Computed values

At the r²SCAN level, KNa2PO4 in P2_1/c shows an average volume per atom of 14 Å³/atom.
According to r²SCAN+rVV10, BaZrCl6 in R-3 has an average volume per atom of 30 Å³/atom.
According to r²SCAN, NaSbO3 in Cmcm has an average volume per atom of 12 Å³/atom. Experimentally, NaSbO3 (R-3) has a volume of 12.92 Å³/atom (diffraction).
According to r²SCAN+rVV10, HgZnTe2 in Ibam has an average volume per atom of 30 Å³/atom.
At the r²SCAN level, Ta3GaC in Cmcm shows an average volume per atom of 15 Å³/atom.
According to r²SCAN, ScMg2AlB8 in P6/mmm has an average volume per atom of 9 Å³/atom.
According to r²SCAN+U+rVV10, VBrF2 in C2/m has an average volume per atom of 18 Å³/atom.
At the r²SCAN level, YTiRuO6 in C2/m shows an average volume per atom of 12 Å³/atom.